Computed values

When CaLaGa₂ (Amm2, orthorhombic) is calculated with r²SCAN, the theoretical band-gap energy is 0.0 eV.
We ran HSE06 on AgZnGaTe₃ (Cm, monoclinic) and found that its theoretical band-gap energy is 1.0 eV.
We ran HSE06+D3 on schmitterite (UTeO₅) and found that its theoretical band-gap energy is 4.0 eV.
When MnFe8 (Fmmm) is calculated with r²SCAN, the theoretical band-gap energy is 0.0 eV.
We ran HSE06 on Ca₃In₂Br₈ (C2/m, monoclinic) and found that its theoretical band-gap energy is 4.2 eV.
We ran r²SCAN on Zr₁₀Al₃Sb₃ (Fmm2, orthorhombic) and found that its theoretical band-gap energy is 0.0 eV.
We ran r2SCAN+rVV10 on NaClO4·2H2O (P-1) and found that its theoretical band-gap energy is 6.2 eV.
When Y₂Hf₂N₃ (R3̄m, rhombohedral) is calculated with r2SCAN+rVV10, the theoretical band-gap energy is 0.0 eV.
We ran r2SCAN+rVV10 on Bi₃SbTe₆ (R3̄m, rhombohedral) and found that its theoretical band-gap energy is 0.6 eV.
When BaAu₂SnSe₄ (I222, orthorhombic) is calculated with HSE06, the theoretical band-gap energy is 1.6 eV.
We ran HSE06 on Ba6GeO8 (Fm-3m) and found that its theoretical band-gap energy is 2.1 eV.
When CdTi₂O₅ (Cmcm, orthorhombic) is calculated with r²SCAN, the theoretical band-gap energy is 3.0 eV.
We ran HSE06 on TeSe₃O (P1, triclinic) and found that its theoretical band-gap energy is 1.9 eV.
When Sr6YIn(BO3)6 (R-3) is calculated with HSE06, the theoretical band-gap energy is 6.0 eV.
When hexagonal Dy₂O₃ (start: r²SCAN) is calculated with GW (G0W0@r2SCAN) (remark: 4f levels left out), the theoretical band-gap energy is 6.4 eV. In experiments on Dy2O3 (Ia-3), the band gap is 5.0 eV.
When Sr₂Sc₂(B₂O₅)(BO₃)₂ (P1̄, triclinic) is calculated with r²SCAN, the theoretical band-gap energy is 5.0 eV.
We ran GW (G0W0@r2SCAN) on Be₂Sn₂As₃P (C2, monoclinic) (start: r²SCAN) and found that its theoretical band-gap energy is 1.5 eV.
We ran r2SCANh on Y3Ag4Sb(SO4)8 (Cm) (no spin) and found that its theoretical band-gap energy is 4.9 eV.
We ran HSE06 on NaHgAsO4 (Cmcm) and found that its theoretical band-gap energy is 3.0 eV.
We ran r2SCAN+rVV10 on MgC4N6 (Pnnm) and found that its theoretical band-gap energy is 5.0 eV.
When Sr₃Ga₂O₆ (I4/mmm, tetragonal) is calculated with DD-RSH-CAM with spin-orbit coupling, the theoretical band-gap energy is 4.3 eV.
When Zn5Se4S (I-4) is calculated with an optimally tuned hybrid with spin-orbit coupling, the theoretical band-gap energy is 3.1 eV. In the lab, ZnS0.2Se0.8 (P63mc) shows a band gap of 2.84 eV (nanostructure, UV-vis absorption edge).
When BaCaZr₂O₆ (I4mm, tetragonal) is calculated with HSE06, the theoretical band-gap energy is 4.9 eV.
We ran r²SCAN on DyTiSbO₆ (P312, trigonal) (remark: 4f levels left out) and found that its theoretical band-gap energy is 3.4 eV.
When BiSb3Se6 (R3m) is calculated with HSE06, the theoretical band-gap energy is 0.7 eV.
When OsMo₇S₁₆ (Amm2, orthorhombic) is calculated with HSE06, the theoretical band-gap energy is 0.9 eV.
When Ca3Mg7Sn4 (C2/m) is calculated with HSE06, the theoretical band-gap energy is 0.0 eV.
When Ba₅Bi₂O₂ (P4/mmm, tetragonal) is calculated with HSE06, the theoretical band-gap energy is 0.7 eV.
We ran HSE06 on ZnPd₃P₁₆F₄₈ (F4̄3m, cubic) and found that its theoretical band-gap energy is 0.0 eV.
When half-Heusler LiMgP (F4̄3m, cubic) is calculated with evGW0, the theoretical band-gap energy is 2.9 eV. Experiment gives LiMgP (F-43m) a band gap of 2.3 eV (cubic MgAgAs type (C1b, half-Heusler), powder, 300 K, UV-Vis diffuse reflectance).
We ran r²SCAN on SrIr₄B₄ (P4₂/n, tetragonal) and found that its theoretical band-gap energy is 0.0 eV.
When CdIn₄P₄S (R3m, rhombohedral) is calculated with HSE06, the theoretical band-gap energy is 1.2 eV.